Calculated properties

Within r²SCAN, tin(IV) oxide (SnO$_2$) [P6$_2$22, hexagonal] is found to have an effective mass of electrons of 0.36 m₀. Measurements on SnO2 (rutile, P42/mnm) find an electron mass of 0.24 m_e.
FeB-type titanium monosilicide [Pnma, orthorhombic] (+1.6% [001] uniaxial strain) was studied in PBEsol, where its distance from Ti to its farthest first-shell neighbor equals 2.755 Å and its mean strain normal to the load axis equals -0.336 %.
Within PBE, ZrNi [P4/mmm] (at 7.5 GPa) is found to have a density of states within about 0.2 eV of the Fermi energy of 1.090 states/eV per atom and an average Fermi velocity of 4.579 10⁵ m/s.
Within PBE+D3(BJ), YPSe$_2$Te$_2$ [P$\bar{6}$m2, hexagonal] is found to have a mean atomic volume of 26.2 Å³ per atom.
Y2ScGaN4 [Cm] was studied in PET-OMAD-S+D3(BJ) (machine-learned potential), where its min. optical phonon freq. at Γ (imag. as negative) equals 94.67 cm-1.
TaCrH [Amm2, orthorhombic] was studied in PBE, where its mean atomic volume equals 10.7 Å³ per atom.
Within LDA, InGaAlAs3 [Cm] (Cm order with 71% unlike pairs) is found to have a mean atomic volume of 23.9 Å³ per atom.
Within PBEsol, CdO [Fm-3m] is found to have a mean atomic volume of 13.0 Å³ per atom. Measurements on CdO (Fm-3m) find a volume of 12.95 Å³/atom (diffraction).
Within LDA, Sn$_2$Si$_4$C$_3$Ge$_3$ [Cm, monoclinic] (remark: doubtful: it includes the strain energy of another functional's geometry) is found to have an E$_{form}$ of 0.39 eV atom⁻¹.
V2SSe3 [P3m1] (+1% biaxial strain in the (0001) plane) was studied in PBE+D3(BJ), where its mean atomic volume equals 18.8 Å³ per atom.
Within PBE, TaMoSSe$_3$ [P3m1, trigonal] is found to have a density of states within about 0.2 eV of the Fermi energy of 0.431 states/eV per atom.
cubic perovskite potassium metaniobate (uniaxial [111] strain of +2.4%, laterally clamped) was studied in GW (G0W0@PBE), where its calculated lowest direct band-gap energy E$_{dir}$ equals 2.952 eV.